Calculated properties

## Ti₄GaN₂ [Cmcm], (001) facet
DFT-r2SCAN results
surface energy per unit area: 2.21 J m⁻²

## double perovskite Sr₂CaTeO₆
r²SCAN+rVV10 results
V/N: 13.8 Å³ per atom
experiment: volume 13.91 Å³/atom (diffraction)

## DyHg₂Sn [P4/mmm]
DFT-r2SCAN results
mean formation energy of a set of vacancies: 0.71 eV

## Li₂CdSiTe₄ [I-42m]
r²SCAN+rVV10 results
theoretical band gap: 1.67 eV